{"formula": "tetragonal ThSiSe", "sg": "I4/mmm", "xc": "r2SCAN", "mean atomic volume [Å³/atom]": 23.7}
{"formula": "chalcopyrite beryllium silicon nitride", "sg": "I-42d", "case": "pressure: 10 GPa", "measured": "BeSiN2 (Pna21) at ambient pressure: volume 8.36 Å³/atom (diffraction)", "xc": "PET-OMat-S (machine-learned potential)", "mean atomic volume [Å³/atom]": 8.1}
{"formula": "TaNi2", "sg": "Fd-3m", "measured": "TaNi2 (I4/mmm): volume 13.11 Å³/atom (diffraction)", "xc": "HSE06", "mean atomic volume [Å³/atom]": 12.6}
{"formula": "SrPbCdO2Cl2", "sg": "Cm", "xc": "SCAN+rVV10", "mean atomic volume [Å³/atom]": 21.2}
{"formula": "hexagonal niobium monocarbide", "sg": "P-6m2", "xc": "r2SCAN", "DOS near EF (about ±0.2 eV) [states/eV per atom]": 0.791, "mean carrier speed at the Fermi energy [10⁵ m/s]": 3.701}
{"formula": "tetragonal LaZnSi", "sg": "P4/nmm", "xc": "HSE06", "ΔEf [eV atom⁻¹]": -0.36}
{"formula": "monoclinic Au2CdSnSeSTe2", "sg": "Cm", "xc": "AM05", "DOS near EF (about ±0.2 eV) [states/eV per atom]": 0.059}
{"formula": "rhombohedral Rb2AuF", "sg": "R-3m", "xc": "SevenNet-0+D3(BJ) (machine-learned potential)", "mean atomic volume [Å³/atom]": 31.6}